Crystal  Symmetry  System  observed  Method  Volume [Å³ per atom]
Br  Cmce, #64  -  volume = 32.99 Å³/atom (170 K, diffraction)  DFT (LDA)  26
TaV2Nb2Si10  I4/mmm, #139  at 2.5 GPa  -  PET-OMat-S (machine-learned potential)  14
C16H12O2  P2_1, #4  -  -  rVV10  9
ordered Sn0.2Ge0.8Se  Immm, #71  +2% uniaxial strain along [001]  -  DFT-PBEsol  23
LaAlTiO5  C2/c, #15  -3% biaxial strain in the (001) plane  -  PET-MAD-S 1.6 (machine-learned potential)  12
LaNiRhSn2  P4/nmm, #129  -  -  DFT-r2SCAN  21
Ti2Mg3Al3  Pmmm, #47  -  -  MACE-MPA-0 (machine-learned potential)  18
HgMg4SeTe4  Cm, #8  at 4.5 GPa  -  PET-MAD-S 1.6 (machine-learned potential)  29